Computed values

When MoP (Fm-3m) is calculated with DFT (PBEsol), the formation energy is -0.05 eV atom⁻¹. When LaScO3 (P63/mmc) is calculated with r2SCANh, the volume is 15.0 Å3/atom. In the lab, LaScO3 (Pnma) shows a volume of 13.31 Å³/atom (diffraction).